| Compound | Space group | System | Method | Remark | Result | measured |
|---|---|---|---|---|---|---|
| AlBNAs | P-6m2, hexagonal | - | revPBE+D3(BJ) | - | formation enthalpy -0.11 eV per atom | - |
| AgBa3N | P63/mmc | - | PET-OMat-S (machine-learned potential) | - | formation enthalpy -0.32 eV per atom | - |
| YMn2Sb2 | P-3m1, trigonal | - | GGA-PBEsol | - | density 6.439 g/cc; nearest-neighbor distance averaged over all atoms 2.687 Å; unit-cell edge length a 4.353 Å; c 6.950 Å; mean bond length between the Y site and its 6 nearest neighbours 3.073 Å | - |
| Sc2GaB3N6 | Cm, monoclinic | - | PET-MAD-S 1.6+D3(BJ) (machine-learned potential) | - | lowest optical-branch frequency at the BZ center (negative for an imaginary mode) -101.2 1/cm | - |
| 4H-Ge | P63/mmc, hexagonal | +2% equibiaxial strain in (0001) | PET-OMAD-S (machine-learned potential) | - | lowest optical-branch frequency at the BZ center (negative for an imaginary mode) 49.92 1/cm | - |
| Sr2Y2CP2 | P-6m2, hexagonal | uniaxial strain ∥ [1-100]: +3% | GGA-PBEsol | - | average volume per atom 26.4 A^3/atom | - |
| ScI3O9 | P63 | - | r2SCAN meta-GGA | doubtful: this method may have relaxed the cell to another structure than the given one | low-frequency dielectric constant 8.3 | - |
| InB2N3 | Amm2, orthorhombic | - | rev-vdW-DF2 | doubtful: the gap is so narrow that the bands may be inverted | effective mass of electrons 0.37 m_e | - |
| paraelectric LiNbO3 | - | - | HSE06@PBE | - | theoretical min. direct gap 4.533 eV | LiNbO3 (R3c): smallest direct gap 4.3 eV (single crystal, 298 K, direct transition) |
| MnTe | Fm-3m, cubic | - | GGA-PBEsol | not the ground state | average volume per atom 21.9 A^3/atom | MnTe (P63/mmc): volume 25.08 Å³/atom (diffraction) |
| CaTaO3 | Pm-3m | - | GGA-PBEsol | without LO-TO splitting | highest-frequency Γ mode without LO–TO splitting 684 1/cm | - |
| KCu4S3 | P4/mmm, tetragonal | - | GGA-PBE | - | density of states N(E) averaged over approximately EF ± 0.2 eV 0.476 states/eV per atom | - |
| face-centered cubic Pd | - | - | r2SCAN meta-GGA | - | elastic tensor component C44 63.12 GPa; ν_VRH 0.397; longitudinal sound speed in the polycrystalline material 4.519 km s⁻¹; isotropic aggregate VS 1.869 km s⁻¹; Debye characteristic temperature from elastic data 255.4 K | C44 71.73 GPa (single crystal, 300 K), Poisson's ratio 0.39 (polycrystal, 295 K), longitudinal speed of sound 4540 m/s (fcc, 293 K), transverse speed of sound 1900 m/s (fcc), Debye temperature 274 K (bulk value) |
| 1T-TiTe2 | P-3m1, trigonal | - | r2SCAN+rVV10 | - | average volume per atom 27.4 A^3/atom | volume 26.76 Å³/atom (diffraction) |
| α-Bi2O3 | - | (010) plane strained biaxially by +3%, remaining dimensions unchanged | AM05 | - | effective mass of electrons 0.72 m_e | - |
| HfCoPt2Si4 | Pm, monoclinic | - | GGA-PBEsol | - | formation enthalpy -0.63 eV per atom | - |
| AgNO2 | Imm2 | +2.4% uniaxial strain along [100], other dimensions held | rev-vdW-DF2 | - | reciprocal of the direction-averaged inverse hole effective mass 1.712 m_e; total energy per atom referenced to zero strain 0.086 meV per atom; σ_uniaxial (tensile > 0) 0.546 GPa | - |
| CrMoO6 | P4212 | - | GGA-PBEsol | doubtful: it includes the strain energy of another functional's geometry | formation enthalpy -1.73 eV per atom | - |
| Os4Li3Si3 | C2/m | - | DFT-LDA | - | average volume per atom 11.9 A^3/atom | - |
| FeNi | Pm-3m, cubic | - | GGA-PBE | - | average volume per atom 11.6 A^3/atom | FeNi (P4/mmm): volume 11.49 Å³/atom (diffraction) |
| ScHf2Nb | Pmm2, orthorhombic | - | GGA-PBEsol | - | density of states N(E) averaged over approximately EF ± 0.2 eV 0.934 states/eV per atom; mean Fermi velocity ⟨vF⟩ 2.915 10⁵ m/s | - |
| Ba8Sb4OH2 | I4/mmm, tetragonal | - | MACE-MPA-0 (machine-learned potential) | - | bulk modulus 28 GPa | - |
| Ru4RhCoAl6 | P4mm, tetragonal | +1.5% equibiaxial strain in (001) | GGA-PBE | - | density of states N(E) averaged over approximately EF ± 0.4 eV 0.558 states/eV per atom; total energy per atom referenced to zero strain 6.727 meV per atom; mean in-plane stress (negative in compression) 5.093 GPa | - |
| LiCrPBr | P3m1, trigonal | (0001) plane strained biaxially by +4.5%, remaining dimensions unchanged | GGA-PBE | - | largest local spin magnetic moment μ_spin 2.830 μB | - |
| Cr | Im-3m, cubic | P = 9 GPa | GGA-PBEsol | - | density of states N(E) averaged over approximately EF ± 0.2 eV 0.671 states/eV per atom; mean Fermi velocity ⟨vF⟩ 5.558 10⁵ m/s; orientationally averaged unscreened plasma frequency 7.537 eV; direction-averaged ρλ 5.566 10⁻¹⁶ Ω m² | - |
| K | Im-3m | - | GGA-PBEsol | - | density 0.918 g/cc; nearest-neighbor distance averaged over all atoms 4.513 Å; unit-cell edge length a 5.211 Å; mean bond length between the K site and its 8 nearest neighbours 4.513 Å | density 862 kg/m³, or 0.862 g/cm³ (cubic, 298 K), a = 5.344 Å (bcc, 298 K) |
| Ba3ZrSn2O9 | P4/mmm | +2.4% biaxial strain in the (001) plane, other dimensions held | GGA-PBE | doubtful | low-frequency dielectric constant 54.5 | - |
| B3 AlP | - | lattice parameters set to GaP values | PET-OMat-S+D3(BJ) (machine-learned potential) | - | longitudinal sound speed in the polycrystalline material 8.005 km s⁻¹; isotropic aggregate VS 4.463 km s⁻¹; Debye characteristic temperature from elastic data 543.4 K | unstrained AlP (F-43m): Debye temperature 687 K (300 K) |
| LiFeN | P63mc, hexagonal | uniaxial ε_[0001] = +1.5%, ε⊥ = 0 | HSE06 hybrid DFT | - | theoretical min. direct gap 1.507 eV | - |
| MgS | P63mc, hexagonal | - | mBJ | - | theoretical min. direct gap 5.063 eV | - |
| ScInGa2N4 | Pm, monoclinic | uniaxial strain ∥ [100]: +1.5% | GGA-PBE | - | maximum first-shell bond length around gallium 2.023 Å; strain averaged over the two transverse directions -0.372 % | - |
| CoPt2NiGe4 | Pm | - | r2SCAN meta-GGA | - | unit-cell edge length a 5.421 Å; b 3.582 Å; c 6.061 Å; density 11.26 g/cc; nearest-neighbor distance averaged over all atoms 2.383 Å; lattice parameter β (conventional cell) 90.25 ° | - |